{"formula": "tetragonal HfSiO4", "sg": "I-4m2", "case": "(001)-plane biaxial strain: -0.75%", "experimental value": "unstrained HfSiO4 (I41/amd): highest zone-centre phonon = 1022 cm⁻¹ (powder, Raman spectroscopy)", "xc": "DFT (LDA)", "remark": "without LO-TO splitting", "highest Γ-point phonon frequency [cm-1]": 837}